We ran DFT (PBEsol) on CuScS2 in R-3m and found that its calculated band gap is 1.00 eV. In experiments on CuScS2 (P3m1), the band gap is 2.05 eV (powder, diffuse reflection spectroscopy).
We ran HSE06 hybrid DFT on Cd2Hg4STe5 in P3m1 (+1.5% uniaxial strain along [1-100]) and found that its calculated band gap is 0.00 eV.